Computed values

| formula | space group | case | method | remark | highest-frequency Γ mode without LO–TO splitting [cm-1] | lab value |
|---|---|---|---|---|---|---|
| Y3Ga2N5 (yttrium gallium nitride) | R-3m | - | MACE-MPA-0 (machine-learned potential) | without LO-TO splitting | 567 | - |
| SiC | R-3m | +1.6% strain along [11-20], no Poisson relaxation | GFN1-xTB (tight binding) | without LO-TO splitting | 822 | unstrained SiC (3-layer polytype, F-43m): highest zone-centre phonon = 795 cm⁻¹ (Raman) |
| cubic SrTiO3 | Pm-3m | -0.8% biaxial strain parallel to (001) | GGA-PBE | without LO-TO splitting | 525 | unstrained SrTiO3 (cubic perovskite, Pm-3m): highest zone-centre phonon = 546 cm⁻¹ (earlier experimental reports) |
| Nb5C6 (niobium carbide) | P63/mcm | - | PET-OMat-S (machine-learned potential) | without LO-TO splitting | 679 | - |
| PdSi | P4/nmm | - | PET-OMat-S (machine-learned potential) | without LO-TO splitting | 329 | - |
| antifluorite Mg2Sn | Fm-3m | - | GGA-PBE | without LO-TO splitting | 209 | highest zone-centre phonon = 221 cm⁻¹ (antifluorite, ceramic, 300 K, Raman spectroscopy) |
| CdZnSe2 (cadmium zinc selenide) | P3m1 | +0.5% biaxial strain parallel to (0001) | Stillinger-Weber (force field) | without LO-TO splitting | 316 | - |
| Pb2Cd2SnSe5 | R3m | - | PET-OMAD-S (machine-learned potential) | without LO-TO splitting | 155 | - |
| FePdB (iron palladium boride) | Cm | - | MACE-MPA-0 (machine-learned potential) | without LO-TO splitting | 496 | - |
| GeSi3 | P-4m2 | +1.5% biaxial strain parallel to (100) | Tersoff (force field) | without LO-TO splitting | 509 | Si0.75Ge0.25 (diamond-type random alloy, Fd-3m): highest zone-centre phonon = 502 cm⁻¹ (film, 300 K, Raman scattering) |
| CaH2O2 | - | two-dimensional crystal, both in-plane lattice constants changed by +1.5% | GGA-PBE | without LO-TO splitting | 3787 | - |
| ZrTiN2 (zirconium titanium nitride) | P4/mmm | -2.4% biaxial strain parallel to (001) | PET-OMAD-S (machine-learned potential) | without LO-TO splitting | 647 | - |
| Na3As-type Rb3Sb | - | - | optB88-vdW | without LO-TO splitting | 95 | - |
| zinc-blende AlAs | F-43m | - | PET-OMat-S (machine-learned potential) | without LO-TO splitting | 347 | highest zone-centre phonon = 363 cm⁻¹ (zinc blende, Raman) |
| Y4Bi3Sb | Pm-3m | +3% shear strain between [110] and [001] | r2SCAN meta-GGA | without LO-TO splitting | 152 | - |
| PbSnSSe | Pmm2 | (001) in-plane biaxial strain of -2.25%, no out-of-plane cell relaxation | GGA-PBE | without LO-TO splitting | 157 | - |
| trigonal BaSi2 | P-3m1 | [11-20], [0001] shear strain component = +1.5% | PBE+D3 | without LO-TO splitting | 406 | BaSi2 (orthorhombic, Pnma): highest zone-centre phonon = 486 cm⁻¹ (film, Raman microscopy) |
| Zr3Te2S | R32 | (0001) in-plane biaxial strain of +1.6%, no out-of-plane cell relaxation | GGA-PBE | without LO-TO splitting | 237 | - |
| NaAuTe | P63/mmc | +1% uniaxial strain along [0001], other dimensions held | vdW-DF | without LO-TO splitting | 162 | - |
| GeSi2 | I-4m2 | +1% biaxial strain parallel to (001) | Tersoff (force field) | without LO-TO splitting | 506 | - |
| VTaO4 (vanadium tantalum oxide) | P-4m2 | - | GGA-PBE | without LO-TO splitting | 680 | - |
| Ba2ZnTeO6 | Fm-3m | +1% biaxial strain parallel to (001) | GGA-PBEsol | without LO-TO splitting | 673 | - |
| HfSi2C3 | P3m1 | - | PET-OMat-S (machine-learned potential) | without LO-TO splitting | 840 | - |
| LiNbO3 (lithium niobium oxide) | R3m | - | GGA-PBE | without LO-TO splitting | 694 | LiNbO3 (R-3): highest zone-centre phonon = 738 cm⁻¹ (powder, Raman scattering) |
| CdZnSeTe | P3m1 | +0.8% axial strain in the [11-20] direction | Stillinger-Weber (force field) | without LO-TO splitting | 297 | - |
| B1 HfC | - | -1% axial strain in the [001] direction | PET-MAD-S 1.6 (machine-learned potential) | without LO-TO splitting | 443 | - |
| NbWVSi6 (niobium tungsten vanadium silicide) | Fmm2 | - | MACE-MPA-0 (machine-learned potential) | without LO-TO splitting | 401 | - |
| intermetallic ZrW2Mo | P2/m | - | GGA-PBE | without LO-TO splitting | 254 | - |
| InB3N3As | Pmm2 | - | MACE-MPA-0+D3(BJ) (machine-learned potential) | doubtful: it relaxed to a cell whose proportions differ from the given one's by over 8%; without LO-TO splitting | 1236 | - |
| KLaSTe | R3m | - | GGA-PBE | without LO-TO splitting | 197 | - |
| Sn2GeSi | P3m1 | - | PET-OMAD-S (machine-learned potential) | without LO-TO splitting | 326 | - |
| Cu3HgC (copper mercury carbide) | Pm-3m | +2.4% biaxial strain parallel to (001) | MACE-MPA-0 (machine-learned potential) | without LO-TO splitting | 487 | - |